MACE-MPA-0 (machine-learned potential) predicts that monoclinic InZn2AgSe4 in Cm, #8 has an E_form of -0.55 eV/atom. DFT-PBEsol gives cubic SiSn in F-43m, #216 an E_form of 0.14 eV/atom. PET-OMat-S (machine-learned potential) gives rhombohedral Ta2CSi in R-3m, #166 an E_form of -0.39 eV/atom. DFT-PBEsol gives hexagonal Pt4GeSn in P-6m2, #187 an E_form of -0.26 eV/atom. rVV10 gives trigonal GeGa3SbS7 in P3m1, #156 an E_form of -0.51 eV/atom. DFT-PBEsol gives tetragonal Ru3NbTi2 in P4/mmm, #123 an E_form of -0.57 eV/atom. DFT (LDA) predicts that CoSiC in F-43m has an E_form of 0.72 eV/atom. SCAN gives LaPtNiSi2 in I4mm (remark: doubtful: it includes the strain energy of another functional's geometry) an E_form of -0.99 eV/atom. DFT-PBE gives trigonal Mn3HgTe4 in P-3m1, #164 (FM ordering) an E_form of -0.09 eV/atom. DFT-PBEsol predicts that monoclinic W3TiO8 in P2/m, #10 has an E_form of -2.23 eV/atom. r²SCAN+SOC predicts that trigonal SnGe3 in P3m1, #156 (remark: doubtful: it includes the strain energy of another functional's geometry) has an E_form of 0.07 eV/atom. PBEsol+D3 gives tetragonal Sn5Zn3O8 in P4mm, #99 (remark: doubtful: it includes the strain energy of another functional's geometry) an E_form of -1.33 eV/atom. DFT-PBEsol gives tetragonal germanium dioxide an E_form of -1.76 eV/atom. As measured, GeO2 (P42/mnm) has a formation enthalpy of -580.1 kJ/mol (298.15 K). rSCAN predicts that trigonal MoW3N4 in P3m1, #156 (remark: doubtful: it includes the strain energy of another functional's geometry) has an E_form of -0.18 eV/atom. DFT-PBEsol predicts that tetragonal perovskite barium titanate has an E_form of -3.22 eV/atom. In experiments on BaTiO3 (P4mm), the formation enthalpy is -1659.8 kJ/mol, or -3.4405 eV/atom (298 K). DFT-PBE predicts that YGa2N3 in P21/m has an E_form of -0.60 eV/atom.